Computed values

orthorhombic Ti<sub>2</sub>HfBa<sub>3</sub>O<sub>9</sub> [Amm2] by PBEsol (remark: doubtful) => harmonic mean of the directional hole effective masses 1.208 m0
monoclinic ZnCd<sub>2</sub>MgTe<sub>4</sub> [Cm], +1% uniaxial strain along [001], other dimensions held by MACE-MPA-0+D3(BJ) (machine-learned potential) => strain energy 0.669 meV/atom, axial stress under uniaxial loading (tensile positive) 0.642 GPa
Pt2NiCuAl5 [P3m1], at 3 GPa by PET-MAD-S 1.6 (machine-learned potential) => volume per atom 16.0 Å3/atom
tetragonal CaRb<sub>2</sub>H<sub>4</sub> [I4/mmm], -2% biaxial strain in the (110) plane by PBEsol => m<sub>e</sub>* 0.75 m0
LiF [I4/mmm] by rev-vdW-DF2 (remark: doubtful) => volume per atom 10.7 Å3/atom; vs measured: LiF (Fm-3m): volume = 8.17 Å³/atom (diffraction)
ScInAlN3 [Cc] by PBEsol => computed E<sub>g</sub> 2.26 eV
NbMo2ReS8, sheet by HSE06 => computed lowest direct band-gap energy E<sub>dir</sub> 1.711 eV
WMoGeSi3 [Amm2], -2.25% uniaxial strain along [010] by optB88-vdW => computed E<sub>g</sub> 0.00 eV
orthorhombic TiZrSi<sub>2</sub> [Pmm2] by MACE-MPA-0 (machine-learned potential) => volume per atom 16.6 Å3/atom
body-centered cubic Zr, at 0.5 GPa by PBE => volume per atom 22.7 Å3/atom; vs measured: Zr (Im-3m) at ambient pressure: volume = 23.72 Å³/atom (diffraction)
trigonal Al<sub>5</sub>Ag<sub>2</sub>Co [P-3m1] by PBE => volume per atom 15.7 Å3/atom
trigonal Ge<sub>3</sub>S<sub>2</sub>Se [P-3m1] by PET-OMAD-S (machine-learned potential) => volume per atom 19.8 Å3/atom
WMoO4 [P-6m2], -3% biaxial strain in the (0001) plane, other dimensions held by PBE+D3(BJ) (remark: without LO-TO splitting) => top zone-centre optical mode 765 cm-1
SnSiO4 [R-3m] by PBE => mass density 2.558 g/cm^3, nearest-neighbor distance averaged over all atoms 1.696 Å, unit-cell edge length a 5.786 Å, c-axis lattice parameter 28.33 Å, mean bond length between the Sn site and its 4 nearest neighbours 1.922 Å
hexagonal AgCo [P-6m2], -1.2% uniaxial strain along [11-20] by LDA => average Poisson strain 0.424 %
GeGaSbTe<sub>4</sub>, two-dimensional (2D) nanosheet, +3.6% biaxial strain in its plane by PBEsol (remark: doubtful) => EA 4.42 eV
monoclinic Al<sub>3</sub>CuCo<sub>2</sub> [C2/m], -1.2% biaxial strain in the (001) plane by PBE => unit-cell edge length a 10.98 Å, b-axis lattice constant 2.706 Å, c-axis lattice parameter 5.107 Å, mass density 5.787 g/cm^3, nearest-neighbor distance averaged over all atoms 2.474 Å, shortest Al–neighbor distance in the first coordination shell 2.449 Å
VMoN2 [P-3m1], +3% uniaxial strain along [0001] by r²SCAN => unit-cell edge length a 2.786 Å, c-axis lattice parameter 5.633 Å, mass density 7.672 g/cm^3, nearest-neighbor distance averaged over all atoms 2.108 Å, shortest V–neighbor distance in the first coordination shell 2.077 Å, maximum first-shell V–neighbour separation r<sub>max</sub> 2.077 Å
orthorhombic Ni<sub>2</sub>Fe<sub>3</sub>Re<sub>3</sub> [Amm2] by PBE => net magnetic moment μ 0.49 μB per atom
Rb2PdC2 [P-3m1] by PBEsol (remark: without LO-TO splitting) => top zone-centre optical mode 1823 cm-1; vs measured: highest zone-centre phonon = 1842 cm⁻¹ (powder, Raman)
cubic GeSiO<sub>4</sub> [F-43m] by PBEsol => formation energy from the elements -2.18 eV/atom
trigonal Ga<sub>2</sub>NP [P3m1] by PBE => formation energy from the elements -0.18 eV/atom
hexagonal ReNbS<sub>4</sub> [P-6m2], at 0.5 GPa by rev-vdW-DF2 => volume change -1.016 %
tetragonal GeZnO<sub>2</sub> [P4/nmm] by WC => computed E<sub>g</sub> 0.00 eV